Computed values

At the DFT (r2SCAN) level, LuFe4P2 (P42/mnm) shows an atomic volume of 13.5 Å^3/atom. According to DFT (r2SCAN), N4NaTa3 (P-3m1) has an atomic volume of 11.2 Å^3/atom. At the DFT (r2SCAN) level, O7Sc3Y2 (C2/m) shows an atomic volume of 11.8 Å^3/atom. At the r2SCAN+rVV10 level, Ag5Cs10MnTa4Te20 (Fdd2) shows an atomic volume of 40.1 Å^3/atom. According to r2SCAN+rVV10, CsB2C4N (Amm2) has an atomic volume of 14.6 Å^3/atom. According to HSE06+D3, KSb (P3221) has an atomic volume of 36.5 Å^3/atom. Experimentally, KSb (P21/c) has a volume of 37.95 Å³/atom (diffraction). At the DFT (r2SCAN) level, Br2Cl7H4K11O24Pt4S8 (P1) shows an atomic volume of 19.2 Å^3/atom. At the DFT (r2SCAN) level, Sc2ZrN2 (Immm) shows an atomic volume of 14.2 Å^3/atom. At the DFT (r2SCAN) level, Ni2Th7O12 (P-3m1) shows an atomic volume of 15.2 Å^3/atom. According to DFT (r2SCAN), Hf11Mn2Os8Ir3 (P-3m1) has an atomic volume of 16.8 Å^3/atom. According to DFT (r2SCAN), HfCoH2 (Pnma) has an atomic volume of 9.2 Å^3/atom. At the DFT (r2SCAN) level, Cd3Ni2Ti (Fd-3m) shows an atomic volume of 16.0 Å^3/atom.